Computed values

Mo$_4$N$_2$PSn (P$\bar{6}$m2, #187) was studied in HISS, where its mean atomic volume equals 13.6 Å³/atom. F$_5$KRbSc (Pmmm, #47) was studied in r²SCAN, where its ρ$_{calc}$ equals 2.825 g cm⁻³, its mean nearest-neighbor separation equals 2.242 Å, its unit-cell edge length a equals 4.040 Å, its unit-cell edge length b equals 6.073 Å, its lattice parameter c equals 6.339 Å and its average nearest-neighbor distance at the 6-coordinate Sc site equals 1.998 Å. CuPtTa (P$\bar{6}$m2, #187) was studied in r2SCAN+rVV10, where its formation energy from the elements equals -0.41 eV atom⁻¹. Co$_2$Mo (Cmcm, #63) was studied in MACE-MPA-0 (machine-learned potential), where its formation energy from the elements equals 0.05 eV atom⁻¹. Within GGA-PBEsol, chalcopyrite AlCuS$_2$ (I$\bar{4}$2d, #122) is found to have a mean atomic volume of 18.0 Å³/atom. Measurements on AlCuS2 (I-42d) find a volume of 18.38 Å³/atom (diffraction). RuNi5Sn2 (I4/mmm) was studied in r²SCAN, where its ρ$_{calc}$ equals 9.949 g cm⁻³, its mean nearest-neighbor separation equals 2.648 Å, its unit-cell edge length a equals 5.296 Å, its lattice parameter c equals 7.522 Å and its average nearest-neighbor distance at the 12-coordinate Ru site equals 2.652 Å. Within PET-OMat-S (machine-learned potential), A15 GaV$_3$ (Pm$\bar{3}$n, #223) (remark: without LO-TO splitting) is found to have a highest phonon wavenumber at q = 0 (without LO–TO splitting) of 242 cm⁻¹. Within r²SCAN, SiTi$_2$ (P4/nmm, #129) is found to have an intrinsic resistivity at 300 K of 45.5 μΩ-cm. Within LDA, Sc3As2S (Immm) (remark: without LO-TO splitting) is found to have a highest phonon wavenumber at q = 0 (without LO–TO splitting) of 304 cm⁻¹. SSe$_2$Sn$_2$Te (P3m1, #156) was studied in HSE12s, where its DOS within ~0.2 eV of E$_F$ equals 0.139 states/eV per atom. SrAg2Sn3 (P6/mmm) was studied in HSE06, where its lowest ω$_{opt}$(Γ) (< 0 if imaginary) equals 29.74 cm⁻¹. Within SCAN+rVV10, InGa2N3 (I-4m2) (+1.5% uniaxial strain along [001]) is found to have a strain-induced change in total energy of 1.139 meV atom⁻¹ and a longitudinal stress in uniaxial tension (+) or compression (−) of 2.215 GPa.